Cr6 O25 Sb8 (space group P-1, #2) / r²SCAN+U / elastic shear modulus 66 GPa / Young's modulus of elasticity 166 GPa
O3 W1 (space group P-421m, #113) / r²SCAN+U / elastic shear modulus 71 GPa / Young's modulus of elasticity 184 GPa
Cd1 Mg1 Sb2 Sr3 Te2 (space group R3m, #160) / r²SCAN+rVV10 / elastic shear modulus 25 GPa / Young's modulus of elasticity 62 GPa
O9 Sr4 Ta2 (space group P21/c, #14) / r2SCAN meta-GGA / elastic shear modulus 62 GPa / Young's modulus of elasticity 159 GPa
Al2 Mg13 O16 (space group C2/m, #12) / r2SCAN meta-GGA / elastic shear modulus 125 GPa / Young's modulus of elasticity 300 GPa
Cu1 Pt1 (space group P4/mmm, #123) / r2SCAN meta-GGA / elastic shear modulus 65 GPa / Young's modulus of elasticity 177 GPa
Ca1 La1 N4 Th2 (space group P2/m, #10) / r2SCAN meta-GGA / elastic shear modulus 77 GPa / Young's modulus of elasticity 196 GPa
Cr2VBO6 (space group Pnma) / r2SCAN meta-GGA / elastic shear modulus 116 GPa / Young's modulus of elasticity 296 GPa
Ba5 O10 Ta2 (space group Ama2, #40) / r2SCAN meta-GGA / elastic shear modulus 32 GPa / Young's modulus of elasticity 85 GPa
O3 Pb1 Zr1 (space group R-3, #148) / r2SCAN meta-GGA / elastic shear modulus 23 GPa / Young's modulus of elasticity 57 GPa
Al1 Be1 Cu1 Mg1 S4 (space group P21, #4) / r2SCAN meta-GGA / elastic shear modulus 35 GPa / Young's modulus of elasticity 92 GPa
Al4 Ru4 Sc1 Ti1 (space group Cmmm, #65) / r2SCAN meta-GGA / elastic shear modulus 102 GPa / Young's modulus of elasticity 259 GPa
Hg1 I3 Rb1 (space group P4/mmm, #123) / r²SCAN+rVV10 / elastic shear modulus 10 GPa / Young's modulus of elasticity 25 GPa
NiAs-type AlAs / r²SCAN+rVV10 / elastic shear modulus 44 GPa / Young's modulus of elasticity 113 GPa; vs lab value: AlAs (F-43m): shear modulus 42.4 GPa, Young's modulus 116 GPa
SnTe (space group I4/m) / r²SCAN+rVV10 / elastic shear modulus 15 GPa / Young's modulus of elasticity 39 GPa; vs lab value: SnTe (Fm-3m): shear modulus 20.8 GPa (isotropic average of measured elastic constants), Young's modulus 51.2 GPa (ultrasonic pulse echo)
Au2GaAl3 (space group Pn-3m) / r2SCAN meta-GGA / elastic shear modulus 38 GPa / Young's modulus of elasticity 103 GPa